Calculated properties

FeSbTe in #14, (100)-oriented surface
functional: DFT (r2SCAN)
work function φ: 4.7 eV

ZnAl2As2Te in Pmn21
functional: r2SCAN with the gap of HSE06, with independent particles
max. principal RI (λ = 633 nm): 3.08

BaIr2Be2 in #70
functional: DFT (r2SCAN)
ρ: 10.05 g/cc
energy relative to competing phases: 132 meV atom⁻¹
cohesive energy per atom: 5.14 eV per atom
DOS(E_F): 0.27 per eV per atom

LiMgCoNiGe2 in Pmm2
functional: DFT (r2SCAN)
compression modulus: 72 GPa

WIrB4 in #187
functional: DFT (r2SCAN)
magnetization M: 0.0 μ_B/atom

germanium(IV) oxide in #10, temperature: 300
functional: Boltzmann equation in PET-MAD, on a structure that the potential relaxed and DFT didn't
coherence fraction κ_C/κ_L at room temperature (MLIP, BTE): 2.88 %
fractional four-phonon scattering rate Γ_4/Γ_tot of heat-carrying phonons at room temperature from the Boltzmann transport equation (BTE) using an ML interatomic potential: 2.3 %
phonon mean free path at 50% cumulative lattice thermal conductivity at room temperature (BTE, machine-learning potential): 59.4 nm
lattice contribution to the a-axis thermal conductivity at room temperature (MLFF + BTE): 16.81 W/mK
phononic thermal conductivity κ_ph parallel to the crystallographic b axis at room temperature from the BTE with a machine learning potential (MLP): 43.78 W/mK
c-axis lattice thermal conductivity at room temperature from the Boltzmann transport equation with a machine-learned potential: 19.58 W/mK
experimental value: GeO2 (P42/mnm): thermal conductivity = 52.9 W/(m K) (film, 1100 nm, along c, 300 K, time-domain thermoreflectance)

Y2CS in #166
functional: DFT (r2SCAN)
magnetization M: 0.0 μ_B/atom

Tl4RuF6 in #167
functional: DFT (r2SCAN)
cell volume per atom: 19 Å^3/atom

In2WN4 in #227
functional: DFT (r2SCAN)
compression modulus: 204 GPa

In4AsP3 in P-43m
functional: Boltzmann equation in r2SCAN+rVV10
ratio of coherence conductivity κ_c to total lattice thermal conductivity κ_L at room temperature (BTE with the r2SCAN functional): 0.45 %
ratio of κ_L in the most conductive direction to that in the least conductive at room temperature (Boltzmann transport, r²SCAN): 1.00
lattice contribution to the thermal conductivity along the least conducting axis at room temperature, calculated by solving the BTE with the r²SCAN functional: 41.22 W/mK
mean relative phonon linewidth at room temperature (BTE, r2SCAN): 0.63 %
directionally averaged lattice thermal conductivity κ_L at room temperature from the r2SCAN phonon BTE: 41.22 W/mK

Ti3TcZn in #107, spin-orbit: if heavy
functional: DFT (r2SCAN)
Allen-Dynes logarithmic average frequency ω_ln (r2SCAN, any SOC correction included): 19.7 meV
clean-limit λ_L (r2SCAN, SOC-corrected where applicable): 70 nm
coherence length ξ of the defect-free superconductor from r2SCAN, with any correction for spin-orbit interaction: 135 nm
r2SCAN pairing gap variation over the Fermi surface, with spin-orbit correction if any: 43 %
product λ⟨ω²⟩ of EPC constant and mean square phonon frequency in r2SCAN, with any SOC correction: 279 meV²

ordered SnSb0.5As1.5 in #44
functional: r2SCAN+rVV10
majority-minus-minority spin polarisation of the current: 0.00 %
Fermi velocity (RMS average): 11.93 10⁵ m/s
lowest Drude plasma frequency in any crystal direction: 2.63 eV
ρ_0λ: 12.6 10⁻¹⁶ Ω m²
product of bulk resistivity and mean free path along the most favourable axis: 8.9 10⁻¹⁶ Ω m²
ρ_0λ along the worst transport axis: 73.1 10⁻¹⁶ Ω m²